Simulation summary

trigonal Te (P3_121) (uniaxially strained by -4.5% along [1-100], zero transverse strain) was studied in PET-OMat-S+D3(BJ) (machine-learned potential) (remark: without LO-TO splitting), where its highest optical phonon frequency at Γ equals 141 cm-1. As measured, unstrained Te (P3221) has a highest zone-centre phonon of 142 cm⁻¹ (Raman).

AlB2-type NbB2 was studied in revPBE, where its N(E) within ~0.2 eV of E_F equals 0.360 states/eV per atom and its mean Fermi velocity ⟨v_F⟩ equals 7.932 10⁵ m/s.